{"formula": "In3AlAs4", "sg": "R3m", "case": "+0.8% uniaxial strain along [11-20]", "xc": "r2SCAN+D4", "calculated smallest direct gap [eV]": 0.530}
{"formula": "Na2CuPS4", "sg": "I-42m, #121", "xc": "mBJ", "mean electron effective mass [electron masses]": 0.78}
{"formula": "YInSTe", "sg": "R3m, #160", "xc": "optB88-vdW", "remark": "doubtful", "mean electron effective mass [electron masses]": 0.72}
{"formula": "M-type LuTaO4", "case": "-1.5% uniaxial strain parallel to [001]", "xc": "optPBE-vdW", "volume [Å³ per atom]": 12, "experimental value": "unstrained LuTaO4 (P2/c): volume 11.92 Å³/atom (diffraction)"}
{"formula": "SrRhNi", "sg": "Imma, #74", "case": "in the unit cell of CaRhNi", "xc": "DFT (PBEsol)", "electron-phonon coupling constant λ": 0.233, "electrons' mean free path at 300 K [nm]": 7.847}
{"formula": "RbMgAgTe2", "sg": "I-4m2, #119", "case": "+0.5% uniaxial strain parallel to [001]", "xc": "r2SCAN meta-GGA", "lattice constant a [Å]": 4.546, "lattice constant c [Å]": 15.67, "density [g/cm³]": 4.847, "mean distance to the nearest neighbour [Å]": 3.065, "shortest distance from Te to its first shell of neighbours [Å]": 2.860, "longest distance from Te to its first shell of neighbours [Å]": 2.860}
{"formula": "HfZr2Se6", "sg": "P-31m, #162", "xc": "GW (G0W0 from HSE06)", "calculated band gap [eV]": 1.2}
{"formula": "K4SeTe", "sg": "R-3m", "xc": "HSE06 hybrid DFT", "calculated band gap [eV]": 2.8}